crystal & symmetry & case & experimental value & method & remark & calculated widest gap near the Fermi level [eV] & calculated gap between filled and empty levels [eV] \\
\hline
ordered In0.25Al0.75P & I-42m & neutral missing Al atom (site 2 of 2), 32 atoms per supercell & - & RPBE & doubtful: the moment doesn't fit the electron count, so bands are partly filled on this k-mesh & 1.269 & 0.000 \\
ordered Mg0.75Zn0.25O & Pmm2 & +0.75% equibiaxial strain in (010) ∥ hexagonal {0001} & - & PBE+D3 & - & 1.849 & 1.849 \\
cubic perovskite SrSiO3 & - & - & - & r2SCAN+rVV10 & - & 3.664 & 3.664 \\
ordered MgS0.5Te0.5 & P3m1 & neutral missing Te atom (site 1 of 2), 32 atoms per supercell & - & AM05 & - & 1.496 & 1.496 \\
SrGaSnH & P3m1 & - & - & hybrid DFT (HSE06) & - & 0.990 & 0.990 \\
ScAl3C3 & P63/mmc & neutral interstitial O atom, 42 atoms per supercell & - & DFT (r2SCAN) & - & 0.428 & 0.000 \\
ordered Zr0.5Ti0.5O2 & I-4m2 & biaxially strained by -1% in the (001) plane & unstrained Zr0.5Ti0.5O2 (alloy, Pbcn): band gap 3.65 eV (diffuse reflectance at room temperature) & DFT (LDA) & - & 2.212 & 2.212 \\
chalcopyrite ZnSnP2 & I-42d & Sb substituting for Sn, 1 in 8 & undoped ZnSnP2 (I-42d): band gap 1.45 eV (298 K) & DFT-PBE & - & 0.452 & 0.000 \\
Cd3S2Se & P3m1 & neutral antisite S on the Se sublattice, 24 atoms per supercell & - & DFT (LDA) & - & 0.465 & 0.465 \\
ordered GaP0.2As0.8 & Cm & - & GaP0.2As0.8 (alloy, F-43m): band gap 1.62 eV (300 K) & HSE06@PBE & - & 1.488 & 1.488 \\
SiC & Cmc21 & biaxially strained by +2% in the (11-20) plane & unstrained SiC (phase not stated): band gap 2.3 eV (298 K, one of two polymorphs) & DFT-PBE & - & 2.001 & 2.001 \\
GaAlO3 & P21 & - & GaAlO3 (alloy, R-3c): band gap 6.45 eV (film, XPS energy-loss onset) & DFT-PBEsol & - & 3.304 & 3.304 \\